Computed values

With PET-OMat-S (machine-learned potential), we obtain for the magnesium platinum silver antimonide MgPt₄AgSb in P4/mmm, #123 a compression modulus of 144 GPa. With HSE, we obtain for CaMnBr5Cl in P1 a magnetic moment per atom of 0.38 Bohr magnetons per atom. In experiments on unstrained Al2O3 (C2/m), the volume is 9.37 Å³/atom (diffraction). Calculations on theta-alumina (under uniaxial strain of +0.8% in the [100] direction) with rigid-ion Morse (force field) yield a V/N of 9.0 Å3/atom. With GGA-PBEsol, we obtain for TaMoCN in Pmm2, #25 a formation enthalpy of -0.76 eV per atom. Calculations on L12 TaRh₃ in Pm3̄m, #221 with TM yield an average DOS within approximately ±0.2 eV of the Fermi level of 0.510 states/eV per atom and an average band velocity magnitude at E_F of 5.340 10⁵ m/s. With HSE, we obtain for the Y-Ni-Bi compound YNiBi in P6₃/mmc, #194 a V/N of 22.0 Å3/atom. Experiment gives unstrained SrO (Fm-3m) a volume of 17.01 Å³/atom (diffraction). Calculations on rock-salt SrO in Fm-3m (-0.8% biaxial strain in the (001) plane) with DFT-LDA yield a V/N of 16.0 Å3/atom. With DFT-LDA, we obtain for the La-Fe-Bi compound La₃FeBi in R3m, #160 a V/N of 27.2 Å3/atom. With mTASK, we obtain for TiSiC₂ in P4̄m2, #115 a hole effective mass (harmonic mean over directions) of 0.675 m0. Calculations on the thallium gallium aluminum phosphide TlGa₄AlP₆ in P3m1, #156 with r²SCAN yield a wavenumber of the lowest-lying optical phonon at the Brillouin zone centre (negative if imaginary) of 35.17 cm⁻¹. With GGA-PBEsol, we obtain for InGa₃NAs₃ in Pm, #6 (+3% biaxial strain in (010), no Poisson relaxation) an average DOS within approximately ±0.2 eV of the Fermi level of 0.083 states/eV per atom, an E_strain of 20.75 meV per atom and an average of the two in-plane principal stresses (tension taken as positive) of 5.031 GPa. With r2SCAN+D3(BJ), we obtain for Al₅P₃As₂ in Imm2, #44 a V/N of 21.1 Å3/atom. Calculations on RuCu3Al4 in P4/mmm with SOGGA yield a V/N of 12.9 Å3/atom. With HSEsol, we obtain for the Zr-W compound Zr₄W in I4/m, #87 (at the lattice parameters of Ti₄W) an average DOS within approximately ±0.2 eV of the Fermi level of 0.821 states/eV per atom. With rev-vdW-DF2, we obtain for W₂Al₂S₅O₃ in Imm2, #44 (remark: doubtful: it includes the strain energy of another functional's geometry) a formation enthalpy of -1.37 eV per atom. Calculations on the indium mercury telluride In₂HgTe₂ in P2₁/m, #11 with PET-OMat-S (machine-learned potential) yield a wavenumber of the lowest-lying optical phonon at the Brillouin zone centre (negative if imaginary) of 17.11 cm⁻¹.